* SrCO3 [P21/m, No. 11]: DFT-PBEsol bulk modulus 61 GPa [expt.: SrCO3 (Pnma): bulk modulus = 64 GPa (Brillouin scattering)]
* ScRhNiZn [F-43m]: DFT-PBEsol bulk modulus 156 GPa
* Cd3HgSTe3 [R3m, No. 160]: PET-OMAD-S (machine-learned potential) bulk modulus 43 GPa
* Ca4TeSIBr [P2/m, No. 10]: DFT-PBEsol bulk modulus 35 GPa
* ordered Si0.875Sn0.125 [I-42m, No. 121]: PET-OMAD-S (machine-learned potential) bulk modulus 79 GPa
* NbNi [P4/nmm]: PET-OMat-S (machine-learned potential) bulk modulus 181 GPa
* ZrRhAl5 [P4/mmm, No. 123]: PET-OMAD-S (machine-learned potential) bulk modulus 110 GPa
* Ga4BAs3Sb2 [R3m, No. 160]: PET-OMat-S (machine-learned potential) bulk modulus 56 GPa
* NaLaAuP [F-43m, No. 216]: PET-OMat-S (machine-learned potential) bulk modulus 57 GPa
* BaRh2Cd [R-3m, No. 166]: hybrid DFT (HSE06) bulk modulus 69 GPa
* Ag2FeVS4 [Amm2]: DFT (r2SCAN) (remark: not the ground state) bulk modulus 66 GPa
* Hf2Ti2CN3 [P4mm, No. 99]: DFT-PBEsol bulk modulus 264 GPa
* In3Ga2B2P7 [R3m, No. 160]: DFT-PBEsol bulk modulus 83 GPa
* HfPtPd2 [P4/mmm, No. 123]: DFT-PBEsol bulk modulus 222 GPa
* ZrIn2Ga [I4/mmm, No. 139]: PET-OMat-S (machine-learned potential) bulk modulus 85 GPa
* AlSnSe2 [I4/mcm, No. 140]: DFT-PBEsol bulk modulus 39 GPa